With r2SCAN+rVV10, we obtain for CeTi2O6 [C2/m] a calculated band gap of 2.3 eV. Experimentally, it has a band gap of 2.7 eV.
With r2SCAN, we obtain for CaFeH3 [Pm-3m] a formation enthalpy of -0.4 eV atom⁻¹.
Calculations on As6 Ge6 Na1 [C2/m, monoclinic] with r2SCAN yield a density of 4.81 g/cm^3, a formation energy with respect to competing phases of 40 meV/atom, a cohesive energy per atom of 3.30 eV atom⁻¹ and a DOS at EF of 0.32 per eV per atom.
Calculations on F3 Nb1 S1 [Imm2, orthorhombic] with HSE06 yield a calculated direct gap Eg^dir of 3.64 eV.
Calculations on Cs2K8U5O20 [I4/mmm] with r2SCAN+rVV10 yield a frequency of the lowest-lying optical mode of 11 cm⁻¹, a max. Gamma-point phonon frequency (incl. LO/TO splitting) of 787 cm⁻¹ and a frequency ω for in-phase motion of potassium and its periodic copies of 124 cm⁻¹.
Calculations on Li2Hg3 [P4/mbm] with PBEsol yield a calculated band gap of 0.0 eV.
With r2SCAN+rVV10, we obtain for trigonal Cs₃Sb₂Cl₉ [P3̄m1, trigonal] a formation enthalpy of -1.7 eV atom⁻¹.
Calculations on α-NbO(PO₄) with r2SCAN+rVV10 with independent particles and HSE06's gap yield an IPA optical dielectric constant of 3.78, a Vd of 32.1, a polarization-dependent absorption edge shift of 0.01 eV and an α at λ = 589 nm of 0.00 per μm.
Calculations on Li1 O2 Sb1 [C2/c, monoclinic] with r2SCAN yield an optical dielectric constant of 3.94.
Calculations on Lu2WMoN6 [Pc] with r2SCAN+rVV10 yield a density of 10.22 g/cm^3, a formation energy with respect to competing phases of 28 meV/atom and a cohesive energy per atom of 6.40 eV atom⁻¹.
Calculations on InAlO3 [P63/mmc] with r2SCAN yield a net magnetization of 0.0 μB/atom.
With r2SCAN, we obtain for Mn1 Ni2 O4 [Cmmm, orthorhombic] a largest site-resolved magnetic moment of 2.55 μB, a magnetic polarization J of 0.50 T and a min(E_non-FM) − EFM of -114 meV per magnetic atom.
Calculations on BaCuZnP2 [I-4m2] with PBEsol yield a formation enthalpy of -0.6 eV atom⁻¹.
Calculations on Cs2 Pb1 Se2 [Pm, monoclinic] with r2SCAN with spin-orbit coupling yield an Eg (r2SCAN+SOC) of 1.30 eV.
Calculations on Zr2PbC [P63/mmc] with r2SCAN yield a formation enthalpy of -0.8 eV atom⁻¹.
Calculations on Nb1 O2 Rb1 [P6₃/mmc, hexagonal] with HSE06 yield a static relative permittivity of 12.
Calculations on C2 Ir1 Y2 [I4/mmm, tetragonal] with r2SCAN+rVV10 yield an atomic volume of 16 Å³/atom.
Calculations on Ba1 Cu7 P16 Tl3 [P4̄3n, cubic] with r2SCAN yield a net magnetization of 0.0 μB/atom.
With r2SCAN+rVV10, we obtain for RbNaCd2Sb2 [P-3m1] a formation enthalpy of -0.5 eV atom⁻¹.
With r2SCAN, we obtain for O3 W1 [Cc, monoclinic] an atomic volume of 17 Å³/atom. Measurements on O3 W1 (P21/c) find a volume of 13.24 Å³/atom (diffraction).
Calculations on Cd2 P2 Se6 [R3̄, rhombohedral] with a calculation of effective masses (r2SCAN on HSE06+D3's structure, without spin-orbit coupling) yield a hole effective mass in the lightest direction of 0.71 m₀, a highest hole effective mass in any crystal direction of 36.53 m₀, a separation ΔE between the top valence band and the next lower band at the hole band edge of 0.41 eV, a closest approach in energy of the next band to the lowest conduction band in the vicinity of the CBM of 0.80 eV, a closest approach in energy of the top valence band to the next lower band around the VBM of 0.17 eV and an absolute CBM offset between spin channels of 0.00 eV.
With r2SCAN+rVV10 with independent particles and HSE06's gap, at 589 nm, we obtain for Ca1 I1 Li1 Te1 [P4/mmm, tetragonal] a refractive-index anisotropy Δn at 589 nm (when below the direct energy gap) of 0.091 and a refractive index at 589 nm (for photon energies below the direct gap) of 2.33.
Calculations on Al1 O2 Tl1 [R3̄c, rhombohedral] with r2SCAN yield a formation enthalpy of -2.3 eV atom⁻¹.
Calculations on Ca2 O4 Si1 [Pna2₁, orthorhombic] with r2SCAN, of the electrons alone, at long wavelengths yield an index of refraction of 1.727 and a Δn of 0.012. Experimentally, Ca2 O4 Si1 (larnite) has a refractive index of 1.715 (at 589 nm, single tabulated value). Experimentally, Ca2 O4 Si1 (larnite, P21/c) has a size of the birefringence of 0.023 (at 589 nm).